Simulation summary

tetragonal zirconium dioxide | AM05 | energy of formation: -3.50 eV/atom; vs lab value: ZrO2 (phase not stated): formation enthalpy = -3.732 eV/atom (298 K)
PTO (PbTiO3) (space group Amm2) | r2SCAN+rVV10 (remark: doubtful: it includes the strain energy of another functional's geometry) | energy of formation: -2.65 eV/atom; vs lab value: PbTiO3 (macedonite, P4mm): formation enthalpy = -1198.7 kJ/mol, or -2.4847 eV/atom (298.15 K)
Nb2BAs (space group P63/mmc) | DFT (PBE) (remark: doubtful: it includes the strain energy of another functional's geometry) | energy of formation: -0.70 eV/atom
VSnO4 (space group Pnc2) | DFT (PBE) | energy of formation: -1.94 eV/atom
CoBi2SnO6 (space group R3) | DFT (PBEsol) | energy of formation: -1.26 eV/atom
ZrTi2N3 (space group P-3m1) | PET-MAD-S 1.6 (machine-learned potential) | energy of formation: -1.94 eV/atom
AsTaO4 (space group Cmmm) | DFT (PBE) | energy of formation: -1.93 eV/atom
Ta3Si3CGe5 (space group P3m1) | DFT (PBEsol) | energy of formation: 0.40 eV/atom
ferroelectric orthorhombic hafnia | DFT-LDA | energy of formation: -4.02 eV/atom; vs lab value: HfO2 (phase not stated): formation enthalpy = -1118 kJ/mol (298 K)
Al6PAs3Sb2 (space group P3m1) | MACE-MPA-0 (machine-learned potential) | energy of formation: -0.15 eV/atom
PdAg (space group Pm) | MACE-MPA-0 (machine-learned potential) | energy of formation: -0.05 eV/atom
Zr2GeSiO8 (space group I-4) | SevenNet-l3i5+D3(BJ) (machine-learned potential) | energy of formation: -2.84 eV/atom
In2Ga2NSb3 (space group R3m) | PET-OMAD-S (machine-learned potential) | energy of formation: 0.22 eV/atom
Sn3Si2C3 (space group P3m1) | DFT (PBE) | energy of formation: 0.61 eV/atom
NbW2TiSe8 (space group Pmm2) | r2SCAN+rVV10 | energy of formation: -0.81 eV/atom
delta3-molybdenum mononitride, input structure in space group P63mc | DFT-LDA (remark: doubtful: it includes the strain energy of another functional's geometry) | energy of formation: -0.85 eV/atom; vs lab value: MoN (phase not stated): formation enthalpy = -70 kJ/mol, or -0.363 eV/atom
TaWS3Se (space group P3m1) | rev-vdW-DF2 | energy of formation: -0.97 eV/atom
In3NP2 (space group P3m1) | DFT (PBEsol) | energy of formation: 0.01 eV/atom
TlGaSe2 (space group I222) | DFT-LDA (remark: doubtful: it includes the strain energy of another functional's geometry) | energy of formation: -0.31 eV/atom
CuNiVF6 (space group P4_2nm) | PBE+U | energy of formation: -2.44 eV/atom
M-yttrium tantalate (space group C2/c) | DFT (PBE) | energy of formation: -3.28 eV/atom; vs lab value: formation enthalpy = -2067 kJ/mol (powder, 298 K, oxide melt solution calorimetry)
Au3Ag2In2Si3 (space group Pm) | WC (remark: doubtful: it includes the strain energy of another functional's geometry) | energy of formation: 0.09 eV/atom
Mn2Co4GaGe (space group R-3m) | MACE-MPA-0 (machine-learned potential) | energy of formation: -0.26 eV/atom
Nb2SSe3 (space group P3m1) | PBE+D3(BJ) | energy of formation: -0.92 eV/atom